First-principles data

Compound  Space group  System  Functional  Result  measured
monoclinic Pb2ZrTiO6  P21/c  -  SevenNet-0+D3(BJ) (machine-learned potential)  E_form -2.44 eV atom⁻¹  -
cubic Pb2FeTaO6  Fm-3m  spins alternating (001) planes  r²SCAN  maximum local spin moment 3.959 μB; energy relative to the ferromagnetically initialized state -8.77 meV per Fe atom  Pb2FeTaO6 (alloy, R3m): ordered moment 3.08 μB (for Fe, 10 K, neutron powder diffraction)
ZrTiO4  I-4m2  -  HSE  calculated Eg^dir 4.002 eV  ZrTiO4 (alloy, Pbcn): band gap 3.65 eV (diffuse reflectance at room temperature)
tetragonal Ag3Au5  I4/mmm  -1% biaxial strain in the (110) plane  GGA-PBEsol  ε⊥ (normal to the (110) plane) 1.560 %  -
Si2CN4  Aea2  +2.4% biaxial strain in the (001) plane  PBE+D3(BJ)  calculated electronic band gap 4.29 eV  -
cubic Ni2HgGe  Fm-3m  -  GGA-PBEsol  E_form 0.03 eV atom⁻¹  -
In6PAs5  P3m1  -  r²SCAN  lowest q = 0 optical phonon frequency ν_opt (minus sign if imaginary) 29.22 cm^-1  -
hexagonal SnSe2  P63mc  on the lattice of SnS2  PBE+D3(BJ)  VRH shear modulus G 31.06 GPa; Hill-averaged Young's modulus 81.01 GPa; single-crystal elastic constant C11 142.3 GPa; single-crystal elastic constant C12 56.92 GPa; single-crystal elastic constant C13 41.11 GPa; single-crystal elastic constant C33 83.90 GPa  -